Formula	Space group	Case	Theory	Remark	Work function Φ [eV]	experiment
MnP-type iridium monosilicide(100) surface	-	d_slab = 16.7 Å	PW91	-	4.98	IrSi (Pnma): work function = 5.08 eV (photoemission in UHV)
ZrSnS2Se2	Pm	two-dimensional (2D) nanosheet, number of layers: 2	DFT (LDA)	-	6.12	-
ordered Hf0.5Ti0.5Si(100) surface	Pmn21	d_slab = 5.6 Å	AM05	-	3.98	-
Zr2CS MAX phase	P63/mmc	(11-20) surface, 8.6 Å film	DFT-PBE	-	3.23	-
Sr2Pb3(100) surface	P4/mbm	d_slab = 12.6 Å	optB88-vdW	-	3.24	-
L10 MnGa	P4/mmm	(110) surface, 3.8 Å film	DFT-PBE	-	4.37	-
NiCuIn(11-20) surface	P3m1	d_slab = 8.4 Å	DFT-PBE	-	4.43	-
alpha-AuTi3(111) surface	Pm-3m	d_slab = 9.3 Å	DFT-PBE	-	4.21	-
rhombohedral bismuth(0001) surface	R-3m	d_slab = 7.8 Å	DFT-PBEsol	doubtful	4.17	Bi (R-3m): work function = 4.4 eV (average over several experimental determinations)
L10 CoNi(110) surface	-	d_slab = 5.1 Å	DFT-PBEsol	-	4.93	-
B19 WIr(001) surface	Pmma	d_slab = 4.9 Å	optB86b-vdW	-	5.34	-
NaLaAg2Zn2	Cm	(010) surface, 7.0 Å film	DFT-PBEsol	-	3.41	-
RuRhAl2(110) surface	P4/mmm	d_slab = 4.2 Å	DFT-PBE	-	4.85	-
Li4Ag2PbBi(11-20) surface	R3m	d_slab = 4.7 Å	DFT-PBEsol	-	3.75	-
CoNiGeSi(010) surface	Pmc21	d_slab = 11.6 Å	DFT-PBEsol	-	4.37	-
MnRuP2	Pmc21	(010) surface, 12.2 Å film	DFT-PBE	-	4.22	-